Simulation summary

With DFT-r2SCAN, we obtain for InScGaY2N5 [Cm] a lowest q = 0 optical phonon frequency ν$_{opt}$ (minus sign if imaginary) of 78.89 1/cm, a one-third of the trace of the high-frequency dielectric tensor of 6.237 and a direction-averaged n(0) of 2.498.
With HSEsol, we obtain for monoclinic CdCu$_{2}$GeSe$_{3}$Te [Cm] an atomic volume of 23.8 Å³/atom.
In experiments on BeSe (F-43m), the highest zone-centre phonon is 501 cm⁻¹ (film, Raman scattering). With DFT-PBEsol, we obtain for zinc-blende BeSe [F-43m] (at 20 GPa) (remark: without LO-TO splitting) a highest optical phonon frequency at Γ of 645 1/cm.
With DFT-r2SCAN, we obtain for rhombohedral ZrBi$_{2}$CaO$_{6}$ [R3] an electron effective mass of 0.88 mₑ.
With SevenNet-l3i5 (machine-learned potential), we obtain for trigonal Zn$_{2}$LaBaSi$_{2}$ [P$\bar{3}$m1] (-2% (0001) biaxial strain) a strain-induced change in total energy of 6.578 meV per atom and an average of the two in-plane principal stresses (tension taken as positive) of -2.206 GPa.
With DFT-PBEsol, we obtain for hexagonal CdO [P6$_{3}$mc] a lowest q = 0 optical phonon frequency ν$_{opt}$ (minus sign if imaginary) of 16.15 1/cm.
Calculations on tetragonal AlGa$_{2}$Rh$_{3}$ [P4/mmm] with PBEsol+SOC yield an electronic density of states near the Fermi level (within about 0.2 eV) of 0.387 states/eV per atom.
With DFT-r2SCAN, we obtain for monoclinic Cd$_{2}$Si$_{2}$PSb$_{3}$ [C2] an atomic volume of 27.8 Å³/atom.